First-principles data

AM05 predicts that bcc Fe (Im-3m) has a net spin moment of 2.14 μB per atom. In experiments on Fe (Im-3m), the saturation moment per atom is 2.216 μB (α, bcc).

HSEsol gives hexagonal Pb₃Sc₅ (P6₃/mcm, no. 193) a net spin moment of 0.00 μB per atom.

revPBE gives hcp cobalt a net spin moment of 1.64 μB per atom. In the lab, Co (P63/mmc) shows a saturation moment per atom of 1.7 μB (bulk).

revPBE predicts that monoclinic LiO₈W₂Yb (P2/c, no. 13) has a net spin moment of 0.08 μB per atom.

PBE+D3 predicts that B2 RuAl (Pm-3m) has a net spin moment of 0.00 μB per atom.

AM05 predicts that zircon-type europium vanadate has a net spin moment of 1.00 μB per atom.

r2SCAN predicts that orthorhombic C₂CeNi (Amm2, no. 38) (remark: in its own antiferromagnetic order) has a net spin moment of 0.00 μB per atom.

r2SCAN0 predicts that fct iron platinum (remark: in its own antiferromagnetic order) has a net spin moment of 0.00 μB per atom. In the lab, it shows a net moment of 1.7 μB/atom.

HSE06+D3 gives inverse spinel cobalt gallate (Imma, no. 74) (remark: in its own antiferromagnetic order) a net spin moment of 0.00 μB per atom.

PBE predicts that rhombohedral nickel monosulfide has a net spin moment of 0.00 μB per atom.

vdW-DF3-opt2 gives orthorhombic Al₂Fe₃Si₄ (Cmcm, no. 63) a net spin moment of 0.00 μB per atom.

LAK gives tetragonal thulium nickel borocarbide (I4/mmm, no. 139) (remark: 4f moments left out) a net spin moment of 0.00 μB per atom.